Computed values

Formula	Symmetry	Case	Theory	Volume per atom [Å³/atom]	observed
ordered WSi1.5Ge0.5	Amm2, no. 38	-	PET-MAD-S 1.6 (machine-learned potential)	13.8	-
W2CoAl5	P4/mmm	+0.5% uniaxial strain along [100]	EAM (force field)	16.1	-
Ga3PAs2	Cm	-2% uniaxial strain along [010]	MACE-MPA-0 (machine-learned potential)	22.4	-
monoclinic HNaO	P2_1/m, no. 11	-	PBE+D3(BJ)	10.2	volume 10.98 Å³/atom (diffraction)